With PET-OMat-S (machine-learned potential), we obtain for NiCuIn2Bi4 in P3m1 an average volume per atom of 26.6 Å3/atom.
With PBEsol, we obtain for the Ni-Cu-Ag-Ga compound Ni₆CuAgGa₄ in I4/mmm an average volume per atom of 12.0 Å3/atom.
With rev-vdW-DF2, we obtain for RuBi4Br2 in I4/m (remark: doubtful: the cell's symmetry or starting geometry may have kept it from a lower structure) an average volume per atom of 31.4 Å3/atom.
Calculations on thallium lead bromide (TlPbBr₃) in Pnma with SevenNet-0 (machine-learned potential) yield an average volume per atom of 35.9 Å3/atom.
With HSE06, we obtain for Li₂ZnSiSe₂Te₂ in C2 an average volume per atom of 25.4 Å3/atom.
With HSE06, we obtain for CsBiSSe in R3m an average volume per atom of 32.3 Å3/atom.
With PBEsol, we obtain for orthorhombic barium metasilicate ((001) biaxial strain, ε = -2.4%) an average volume per atom of 15.4 Å3/atom.
With PBEsol, we obtain for CaLaCo4Ge4 in P4/mmm an average volume per atom of 16.1 Å3/atom.
With HSE06, we obtain for the Au-Pd-Cu-Sn compound AuPd₂CuSn₂ in P3m1 ([1-100] axis strained uniaxially by +1%) an average volume per atom of 17.0 Å3/atom.
Calculations on the V-Al compound V₃Al in P6₃/mmc with HSE06 yield an average volume per atom of 13.7 Å3/atom.
Calculations on C₈H₁₀N₂O₃ in Cc (pressure: 8 GPa) with rVV10 (remark: doubtful: the cell isn't fully relaxed) yield an average volume per atom of 7.1 Å3/atom. As measured, C8H10N2O3 (Cc) at ambient pressure has a volume of 10.17 Å³/atom (223 K, diffraction).
With PET-OMat-S (machine-learned potential), we obtain for calcium iron rhodium phosphide (CaFeRhP₂) in F222 (F222 configuration) an average volume per atom of 15.4 Å3/atom.
With PET-MAD-S 1.6 (machine-learned potential), we obtain for ordered Sb₂S₀.₅Se₂.₅ in C2/m ((001) biaxial strain, ε = -3.6%) an average volume per atom of 27.6 Å3/atom.
With PET-OMat-S (machine-learned potential), we obtain for uranium rhodium germanide (URh₂Ge₂) in P4/nmm (remark: not the ground state) an average volume per atom of 17.8 Å3/atom.
With PBEsol, we obtain for gamma-Cu₃Sn an average volume per atom of 13.9 Å3/atom. When Cu3Sn (Cmcm) is measured, the volume is 14.29 Å³/atom (293 K, diffraction).
With PET-MAD-S 1.6 (machine-learned potential), we obtain for MgGaAlSe2TeS in P1 (P1 order with 67% unlike pairs) an average volume per atom of 26.4 Å3/atom.
With r2SCAN+D3(BJ), we obtain for HfZrI4Cl2 in C2 an average volume per atom of 35.5 Å3/atom.
With MACE-MPA-0 (machine-learned potential), we obtain for the Cr-Au compound CrAu₂ in Pnma (remark: not the ground state) an average volume per atom of 17.3 Å3/atom.
With r2SCAN, we obtain for RuPN in Pmn2₁ (Pm configuration) an average volume per atom of 11.5 Å3/atom.
Calculations on In4Sn4BiSb3 in Cm with PET-MAD-S 1.6 (machine-learned potential) yield an average volume per atom of 30.1 Å3/atom.
With PBEsol, we obtain for Ge₃Sn₄ in R3c an average volume per atom of 24.9 Å3/atom.
Calculations on PbCd₂SeTe₂ in Cm with WC yield an average volume per atom of 36.0 Å3/atom.
With EAM (force field), we obtain for the Pd-Ag compound Pd₄Ag₅ in C2/m an average volume per atom of 15.8 Å3/atom.
Calculations on ZnInAsS in R3m with HSE06 yield an average volume per atom of 24.5 Å3/atom.
With PET-MAD-S 1.6 (machine-learned potential), we obtain for indium bismuth selenide (In₄BiSe₃) in I4/mmm an average volume per atom of 26.8 Å3/atom.
With r2SCAN, we obtain for barium lutetium oxide (Ba₂Lu₂O₅) in P4/mmm (pressure: 20 GPa) an average volume per atom of 14.9 Å3/atom.
Calculations on Mg2GdAg in I4/mmm (at 3 GPa) with MACE-MPA-0 (machine-learned potential) yield an average volume per atom of 21.4 Å3/atom.
With PET-OMat-S (machine-learned potential), we obtain for CsRbK₂Pt₂Te₄ in C2 ((010) biaxial strain, ε = +0.5%) an average volume per atom of 36.4 Å3/atom.
With HSE06, we obtain for bismuth scandium chloride (BiScCl₆) in R-3 an average volume per atom of 27.4 Å3/atom.
With PET-MAD-S 1.6 (machine-learned potential), we obtain for Zr2Pd2InP in I-42d (+1.5% biaxial strain in the (100) plane) an average volume per atom of 20.0 Å3/atom.
With MS1, we obtain for Pt2Pb5 in R-3m an average volume per atom of 26.3 Å3/atom.
Calculations on platinum iron nickel silicide (Pt₂FeNi₂Si₂) in C2/m (parallel spin alignment) with LDA yield an average volume per atom of 12.0 Å3/atom.